DFT results

In the lab, CoLaO3 (Pm-3m) shows a volume of 11.15 Å³/atom (diffraction). r2SCAN+U predicts that rhombohedral CoLaO3 (space group R-3c, No. 167) has an average volume per atom of 11 Å^3/atom. In experiments on NO2 (P21/c), the volume is 13.54 Å³/atom (228 K, diffraction). rev-vdW-DF2 gives rhombohedral NO2 (space group R-3, No. 148) an average volume per atom of 13 Å^3/atom. r2SCAN gives tetragonal Co2Cu2Pt (space group P4/mmm, No. 123) an average volume per atom of 12 Å^3/atom. r2SCAN+rVV10 predicts that YAgTa2Te6 (space group P-1) (no spin) has an average volume per atom of 28 Å^3/atom. Measurements on Al3C3Sc (P63/mmc) find a volume of 11.68 Å³/atom (diffraction). r2SCAN gives orthorhombic Al3C3Sc (space group Pnma, No. 62) an average volume per atom of 12 Å^3/atom. r2SCAN+rVV10 gives triclinic BiGeO5Sn (space group P1, No. 1) an average volume per atom of 12 Å^3/atom. r2SCAN predicts that triclinic LaO6TiV (space group P-1, No. 2) has an average volume per atom of 13 Å^3/atom. In experiments on Fe3O4 (Fd-3m), the volume is 10.56 Å³/atom (diffraction). r2SCAN+U predicts that monoclinic Fe3O4 (space group Pm, No. 6) has an average volume per atom of 11 Å^3/atom. r2SCAN+rVV10 gives AsF (space group P31) an average volume per atom of 19 Å^3/atom. r2SCAN predicts that tetragonal ScSn (space group I4_1/amd, No. 141) (spin polarization neglected) has an average volume per atom of 23 Å^3/atom. r2SCAN+U predicts that triclinic Ag2HfO5V (space group P-1, No. 2) has an average volume per atom of 16 Å^3/atom. r2SCAN+rVV10 predicts that monoclinic GeSTe (space group P2_1/c, No. 14) has an average volume per atom of 30 Å^3/atom.